Computed values

C30H18 (P21/c, monoclinic), external pressure of 6 GPa
functional: r²SCAN+D3(BJ)
remark: doubtful
hole effective mass (harmonic mean over directions): 0.747 m_e

C10H6Tl2F4N4 (C2/m), at 4 GPa
functional: r²SCAN+D3(BJ)
remark: without LO-TO splitting
ω_max(Γ): 3301 cm⁻¹

HfRh4Zn2Si (hafnium rhodium zinc silicide) (P4/mmm, tetragonal)
functional: DFT (PBEsol)
wavenumber of the lowest-lying optical phonon at the Brillouin zone centre (negative if imaginary): 105.9 cm⁻¹

Sc3ZnN (scandium zinc nitride) (Cmcm, orthorhombic)
functional: r2SCAN meta-GGA
cell volume per atom: 17 Å3/atom

HfMo3N4 (C2/m)
functional: MS2
DOS within ~0.2 eV of EF: 0.338 states/eV per atom

Ba-Eu-Cu-Al compound BaEu2Cu6Al3 (C2/m, monoclinic)
functional: r2SCAN meta-GGA
magnetic moment per atom: 1.2 Bohr magnetons per atom

Be3MgS3Se (Pmm2, orthorhombic), using the CdBe3S3Se cell parameters
functional: TASK
computed Eg (direct): 4.284 eV

VOCl, sheet
functional: DFT (PBEsol)
work function Φ: 5.3 eV

Ba2CN2Cl2 (C2/m, monoclinic)
functional: HSE06 hybrid DFT
remark: doubtful
hole effective mass (harmonic mean over directions): 5.138 m_e

Pb2CdSnTe4 (P-1)
functional: r2SCAN meta-GGA
heat of formation: -0.4 eV per atom

La-Ni-Mn-Pb compound La2Ni3MnPb4 (P-4m2, tetragonal)
functional: DFT-LDA
remark: not the ground state
magnetic moment per atom: 0.4 Bohr magnetons per atom

Mo2S3 (molybdenum sulfide) (P21/m, monoclinic)
functional: DFT (PBEsol)
remark: doubtful: the average over energy may be far from the value at the Fermi level itself, and can even change the other way
DOS within ~0.2 eV of EF: 0.435 states/eV per atom

Ti5Mo4Al (P4/mmm)
functional: EAM (force field)
cell volume per atom: 17 Å3/atom

Pb4GaVO8 (lead gallium vanadium oxide) (Cmmm, orthorhombic), external pressure of 2 GPa
functional: GLLB-SC
computed bandgap energy: 1.8 eV

GaYI2Cl2 (P-1, triclinic), under biaxial strain of +2% in the (001) plane
functional: r2SCAN meta-GGA
remark: doubtful
hole effective mass (harmonic mean over directions): 0.828 m_e

BeCdHgS3 (beryllium cadmium mercury sulfide) (P3m1, trigonal)
functional: DFT (PBEsol)
elastic stiffness constant C13: 51.15 GPa
elastic stiffness constant C33: 140.8 GPa
elastic stiffness constant C44: 19.66 GPa
νH: 0.363
longitudinal wave velocity of the polycrystalline aggregate: 4.109 km s⁻¹
polycrystalline shear wave velocity: 1.906 km s⁻¹

Au2Cu2O3 (gold copper oxide) (I41/amd, tetragonal), using the Ag2Cu2O3 cell parameters
functional: DFT (PBEsol)
remark: doubtful
magnetic moment per atom: 0.1 Bohr magnetons per atom

Al8P5As3 (Amm2, orthorhombic), Amm2 chemical order, 54% hetero-pairs
functional: HISS
computed bandgap energy: 2.3 eV

Rb2AgCrI6 (rubidium silver chromium iodide) (P-3m1, trigonal), ferromagnetically ordered
functional: DFT (PBEsol)
magnetic moment per atom: 0.3 Bohr magnetons per atom

PbSrTi2O6 (lead strontium titanium oxide) (P4/mmm, tetragonal), external pressure of 6 GPa
functional: r2SCAN meta-GGA
cell volume per atom: 12 Å3/atom

rock-salt TaC (Fm-3m), -0.8% uniaxial strain along [110]
functional: DFT (PBEsol)
computed bandgap energy: 0.0 eV

Sc8Fe3RuPd4 (I4/mmm), +1% uniaxial strain along [001]
functional: r2SCAN meta-GGA
mean strain normal to the load axis: -0.252 %

MgV2O6 (magnesium vanadium oxide) (P-31m, trigonal)
functional: r2SCAN meta-GGA
heat of formation: -2.6 eV per atom
measured: MgV2O6 (C2/m): formation enthalpy -526.19 kcal/mol (298 K)

Pd-Au compound PdAu (Fd-3m, cubic)
functional: r2SCAN meta-GGA
energy difference ΔE with respect to the R-3m ordered configuration: -0.687 meV per atom

Sc3InAlN5 (scandium indium aluminum nitride) (R3m, rhombohedral)
functional: PET-MAD-S 1.6 (machine-learned potential)
GH: 137.0 GPa
E_Hill: 337.4 GPa
elastic stiffness constant C11: 412.7 GPa
elastic stiffness constant C12: 124.5 GPa
elastic stiffness constant C13: 92.37 GPa
elastic stiffness constant C33: 439.5 GPa

Zn2Cd2SeTe3 (Pmm2, orthorhombic)
functional: Stillinger-Weber (force field)
bulk modulus B0: 52 GPa

Al4CO4 (Cmc21, orthorhombic)
functional: r²SCANh
computed Eg (direct): 5.198 eV
median photon energy of the optical transitions: 10.57 eV

MnCo3 (R-3m)
functional: r2SCAN meta-GGA
DOS within ~0.4 eV of EF: 0.890 states/eV per atom
spin polarization near the Fermi level: -66.40 %
largest atomic spin magnetic moment: 3.518 μB
measured: Co0.75Mn0.25 (alloy, Fm-3m): ordered moment 0.6 μB (for Co, average moment)

Hg5S3Se2 (Cm, monoclinic)
functional: Stillinger-Weber (force field)
wavenumber of the lowest-lying optical phonon at the Brillouin zone centre (negative if imaginary): 51.36 cm⁻¹

PuRh2 (Fd-3m)
functional: HSEsol
computed bandgap energy: 0.0 eV
measured: band gap 0 eV (MgCu2 type, a metal, no gap)

Zn3PbTe4 (zinc lead telluride) (P-43m, cubic)
functional: r2SCAN meta-GGA
remark: doubtful: the gap is so narrow that the bands may be inverted
electron effective mass: 0.16 m_e

Ca10SeSTe8 (C222, orthorhombic)
functional: GAM
remark: doubtful: it includes the strain energy of another functional's geometry
heat of formation: -1.1 eV per atom